DFT results

We ran r²SCAN on TiAl3-type Pd3In (+2% biaxial strain in the (110) plane) and found that its lattice constant a is 4.122 Å, its lattice constant c is 7.672 Å, its density is 11.07 g/cm³, its mean distance to the nearest neighbour is 2.816 Å, its shortest distance from Pd to its first shell of neighbours is 2.816 Å and its longest distance from Pd to its first shell of neighbours is 2.974 Å. When unstrained Pd3In (I4/mmm) is measured, a = 4.1, c = 7.476 Å.
When Ba2Sr2P2O in I4/mmm (+1% biaxial strain in the (001) plane) is calculated with SevenNet-0+D3(BJ) (machine-learned potential), the energy relative to the unstrained cell is 1.739 meV/atom and the mean in-plane stress, positive in tension is 0.990 GPa.
When CuBiZrS4 in Imma (at 2 GPa) is calculated with r²SCAN-L, the computed band gap is 0.33 eV.
When Sr2WCO6 in P-1 is calculated with HSE06, the computed band gap is 2.67 eV.
When In4Sb3Se in I-42m is calculated with HSE06, the energy of formation is -0.22 eV per atom.
We ran LAK on PbCd3Se3S in Cm (remark: doubtful: it includes the strain energy of another functional's geometry) and found that its energy of mixing from PbCd3Se4 and PbCd3S4 in the I-42m structure is -0.057 meV/atom.
We ran PET-OMat-S (machine-learned potential) on ZrTiAg in I4mm and found that its volume is 19.4 Å³ per atom.
We ran PBEsol on InGaSTe in Pm (+2% biaxial strain in the (001) plane, other dimensions held) and found that its energy relative to the unstrained cell is 3.458 meV/atom and its mean in-plane stress, positive in tension is 1.020 GPa.
When CaAlSiN3 in P2_1 is calculated with HSEsol, the volume is 11.5 Å³ per atom.
We ran PBEsol on CdPbF6 in R-3 and found that its lowest optical phonon at the zone centre (negative if imaginary) is 92.41 cm⁻¹.
We ran PBEsol on scheelite-type RbTcO4 in I4_1/a and found that its volume is 18.5 Å³ per atom. Experimentally, it has a volume of 18.70 Å³/atom (diffraction).
When RbCdSbBr3Cl3 in P1 (+1.6% uniaxial strain along [100]) is calculated with BLYP, the energy relative to the unstrained cell is 0.514 meV/atom and the uniaxial stress, positive in tension is 0.224 GPa.